DFT results

Ti2CS MAX phase, pressurized to 8 GPa | LDA | DOS within ~0.2 eV of E_F 0.231 states/eV per atom
BaSr2Ti3O9 (space group P4/mmm) | PBEsol | computed direct band gap 2.066 eV
Al5 Co2 Cu3 (space group P4/mmm) | PBE | formation energy per atom -0.35 eV/atom
Ni5 Pd3 (space group I4/mmm), (001) biaxial strain, ε = +0.5% | MEAM (force field) | energy relative to the unstrained structure 0.388 meV per atom | mean biaxial stress (tension positive) 0.974 GPa
Br1 Hg1 I1 (space group P-4m2) | LDA | computed E_g 0.66 eV [measured: Br1 Hg1 I1 (alloy, Cmc21): band gap = 2.7 eV (approximate absorption edge from UV-vis diffuse reflectance)]
ordered Hf0.2Zr0.8O2 (space group I4/m), (100) biaxial strain, ε = +1.5% | LDA (VWN) | computed direct band gap 3.336 eV
Ba1 Hf2 O6 Sr1 (space group P4/mmm) | PBEsol | cell parameter a 4.141 Å | length of lattice vector c 8.282 Å | mass density 7.925 g cm⁻³ | mean nearest-neighbour (NN) spacing 2.234 Å
BaPbSn2O6 (space group Amm2) | PBEsol (remark: without LO-TO splitting) | highest Γ-point phonon frequency 690 1/cm
Cu6InBi (space group Pmm2), +3.6% biaxial strain in the (001) plane | PET-OMat-S (machine-learned potential) | energy relative to the unstrained structure 11.50 meV per atom | mean biaxial stress (tension positive) 2.958 GPa
C2 Ge1 Pb3 (space group P3m1) | rev-vdW-DF2 | V/N 23.2 Å³ per atom
Mn1 Ni3 (space group P4/mmm) | MEAM (force field) | V/N 11.3 Å³ per atom [measured: Mn1 Ni3 (Pm-3m): volume = 11.60 Å³/atom (diffraction)]
MgGeN2 (space group P-6m2) | MACE-MPA-0 (machine-learned potential) | formation energy per atom -0.26 eV/atom